First-principles data

| crystal | space group | system | theory | remark | net magnetization [Bohr magnetons per atom] | experiment |
|---|---|---|---|---|---|---|
| NbAu2Co | #123 | constrained to the NbIr2Co lattice | DFT (r2SCAN) | - | 0.53 | - |
| VCu8 | #139 | +4.5% axial strain in the [001] direction | DFT (PBEsol) | not the ground state | 0.26 | - |
| BaIrAlO6 | #162 | - | LAK | - | 0.03 | - |
| TbPtC2 | #38 | uniaxial ε_[100] = +2%, ε_⊥ = 0 | mBEEF | - | 1.45 | - |
| MnFe2Pt2Ni5 | #123 | - | DFT (r2SCAN) | - | 1.34 | - |
| CoNiPt2 | #187 | - | DFT (r2SCAN) | doubtful: two programs disagree under PBEsol | 0.88 | - |
| D019 Fe3Ge | #194 | +2.4% axial strain in the [0001] direction | DFT (r2SCAN) | - | 1.91 | unstrained Fe3Ge (hexagonal D0_19 (ε), P63/mmc): saturation moment per atom = 1.65 μB (0 K) |
| K2BaMnV2O8 | P-3m1 | - | EV93 | - | 0.36 | - |
| MnAl | #74 | FM spin arrangement | AM05 | - | 0.65 | - |
| Ru3Ag2NiAl2 | P4/mmm | on the lattice of Ru3Ir2NiAl2 | DFT (PBEsol) | - | 0.19 | - |
| Rh6CuNiAl4 | #139 | (001) in-plane biaxial strain of +2.4% | BEEF-vdW | - | 0.13 | - |
| FeCdIn5 | #40 | - | DFT (r2SCAN) | - | 0.37 | - |
| IrCo3 | #44 | (001) in-plane biaxial strain of -0.8% | DFT (PBEsol) | - | 1.24 | - |
| Cr2Co3Sn2 | #160 | (0001) in-plane biaxial strain of +1% | DFT (PBEsol) | - | 0.72 | - |
| RaCrSeO6 | P312 | at 6 GPa | MS0 | - | 0.22 | - |
| URhGa | #189 | - | LDA+SOC | - | 0.39 | saturation moment per atom = 0.39 μB (1.8 K, spontaneous magnetisation along c) |